DFT results

[DFT (PBE)] ZrTe2, isolated sheet: DOS near E_F (about ±0.2 eV) = 0.335 states/eV per atom
[DFT (PBEsol)] Ni2Fe (I4/mmm), on the lattice of PtNi2 (remark: without LO-TO splitting): highest optical phonon frequency at Γ = 237 cm^-1
[PET-OMat-S (machine-learned potential)] Co8MoNbTa2 (P3m1): ΔH_f = -0.14 eV atom⁻¹
[DFT (PBE)] Hf3GeO8 (P-43m), +2% biaxial strain in the (111) plane: average of the two in-plane principal stresses (tension taken as positive) = 5.664 GPa
[DFT (PBE)] rock-salt MgTe: polycrystalline shear modulus in the Voigt-Reuss-Hill approximation = 31.12 GPa, Young's modulus (Voigt–Reuss–Hill average) = 76.32 GPa, E − E_WZ = 67.47 meV atom⁻¹
[DFT (PBEsol)] ZrSiC2 (P6_3mc), -1% biaxial strain in the (10-10) plane: mean atomic volume = 13.0 Å3/atom
[DFT (PBE)] kagome Sn6Mn6Lu: net magnetization = 0.98 μB per atom
[DFT (PBEsol)] Mn5C2 (C2/c), +1.5% biaxial strain in the (001) plane: a-axis length = 11.61 Å, b lattice parameter = 4.503 Å, unit-cell parameter c = 4.830 Å, density = 7.923 g/cm3, mean nearest-neighbor separation = 1.962 Å, shortest C–X distance (X in the first shell) = 1.953 Å [expt.: Mn5C2 (C2/c): a = 11.672, b = 4.586, c = 5.097 Å (298 K, neutron powder diffraction, on the paper's own axes); unstrained Mn5C2 (C2/c): density 7.36 g/cm³ (X-ray)]